Calculated properties

Compound; Space group; Case; Theory; Remark; Result; expt.
trigonal Co4Pd3Ni3; P3m1; Zn substitutional on Pd (site 3 of 3), 16.7% Zn-doped; DFT (PBEsol); -; "a-axis lattice constant 2.575 Å; unit-cell parameter c 20.48 Å; average nearest-neighbor distance at the 12-coordinate dopant site 2.588 Å; ΔV/V (per-atom volumes) -0.958 %"; -
Al (aluminum); -; thin (0001)-oriented layer, about 14 Å thick, with indium in place of the outermost aluminum; DFT (PBEsol); doubtful; density of states N(E) averaged over approximately E_F ± 0.2 eV 0.472 states/eV per atom; -
hexagonal Zr2PtPdGa2; P-6m2; neutral vacancy on the Zr sublattice, 36-site supercell; DFT (r2SCAN); -; density of states N(E) averaged over approximately E_F ± 0.4 eV 0.607 states/eV per atom; -
trigonal Cd2Zn6S5Se3; P3m1; neutral vacancy on the S sublattice (site 5 of 5), 48-site supercell; DD-RSH-CAM; -; "theoretical largest energy gap near the Fermi level 2.332 eV; theoretical energy gap between occupied and unoccupied states 2.332 eV"; -
tetragonal MgGa2Te4; I-42m; (101)-oriented surface, t_film = 16.1 Å; DFT (PBEsol); -; surface energy 0.34 J/m2; -
monoclinic Fe2S3N; Pm; -; MS1; doubtful: it includes the strain energy of another functional's geometry; enthalpy of mixing ΔH_mix from the Pnnm end members FeN2 and FeS2 182.3 meV atom⁻¹; -
orthorhombic La2Ni4AgGe3; C222; As substitutional on Ge (4-fold site), 1 out of 9; DFT (PBEsol); -; density of states N(E) averaged over approximately E_F ± 0.4 eV 0.682 states/eV per atom; -
tetragonal Hf4PdCu; P4/mmm; (110)-oriented surface, t_film = 9.0 Å; DFT (r2SCAN); -; "average nearest-neighbor distance 2.725 Å; geometric slab thickness excluding atomic radii 6.670 Å; smallest interatomic separation 2.677 Å"; -
orthorhombic MnSeO4 (manganese selenate); Cmcm; -; DFT (PBEsol); -; average volume per atom 13.0 Å³/atom; MnSeO4 (Pnma): volume = 13.39 Å³/atom (diffraction)
monoclinic Mo4Pd3Pt5; C2; -; DFT (r2SCAN); -; "average distance between Pt and its 12 nearest neighbours 2.772 Å; average distance between Pd and its 12 nearest neighbours 2.775 Å"; -
MgZnSe2; Cm; neutral Mg-on-Zn antisite (site 3 of 3), 24-atom cell, from the pure elements; DFT (r2SCAN); -; defect formation energy -1.22 eV; -
Li4SrAs2; R-3m; Bi substituting for As, 1 in 14; hybrid DFT (HSE06); -; "theoretical largest energy gap near the Fermi level 1.435 eV; theoretical energy gap between occupied and unoccupied states 1.435 eV"; -
cubic Fr3FeF6; Fm-3m; (110)-oriented surface, t_film = 6.8 Å; sX-LDA; -; conduction band minimum below the vacuum level 1.69 eV; -
α-PbO2-type stannic oxide; Pbcn; Au substitutional on Sn, 12.5% Au-doped; PBEsol+SOC; doubtful; theoretical largest energy gap near the Fermi level 0.714 eV; SnO2 (Pbcn): band gap = 3.74 eV (film, optical transmission)
Nb2S; P4/nmm; (100) surface, 5.0 Å film; DFT (PBEsol); -; density of states N(E) averaged over approximately E_F ± 0.2 eV 0.866 states/eV per atom; -
triclinic Cd5HgS2Se4; P1; -; DFT (r2SCAN); -; effective mass of electrons 0.09 m0; -
Hg5S2Te3; I-4m2; -; DFT (r2SCAN); -; "a-axis lattice constant 4.488 Å; unit-cell parameter c 31.30 Å; theoretical density 7.638 g/cm3; average nearest-neighbor distance 2.700 Å; smallest interatomic separation 2.621 Å"; -
monoclinic PbSn3Se4; Pm; -; r2SCANh; -; theoretical E_gap 1.00 eV; -
trigonal CoPt2Ni9; P-3m1; -; DFT (r2SCAN); -; ΔE_f -0.06 eV atom⁻¹; -
rutile magnesium fluoride; -; Ca substitutional on Mg, 1 out of 8; revPBE0; -; "theoretical largest energy gap near the Fermi level 10.14 eV; theoretical energy gap between occupied and unoccupied states 10.14 eV"; undoped MgF2 (P42/mnm): optical gap = 11.8 eV (single crystal, approximate one-photon absorption edge)
tetragonal Pt4PdAu; P4/mmm; neutral antisite Pt on the Pd sublattice, 24-site supercell; DFT (r2SCAN); -; density of states N(E) averaged over approximately E_F ± 0.4 eV 1.245 states/eV per atom; -
rhombohedral CdZn3Se3Te; R3m; -; hybrid DFT (HSE06); -; theoretical E_gap 1.76 eV; -
monoclinic Cr2Ta2C3; C2/m; (110)-oriented surface, t_film = 8.6 Å; hybrid DFT (HSE06); doubtful: it includes the strain energy of another functional's geometry; surface energy 3.40 J/m2; -
triclinic V8O19N; P1; -; HSE06+D3(BJ); -; "theoretical largest energy gap near the Fermi level 2.375 eV; theoretical energy gap between occupied and unoccupied states 2.375 eV; maximum spin magnetic moment on a single atom 0.647 μ_B"; -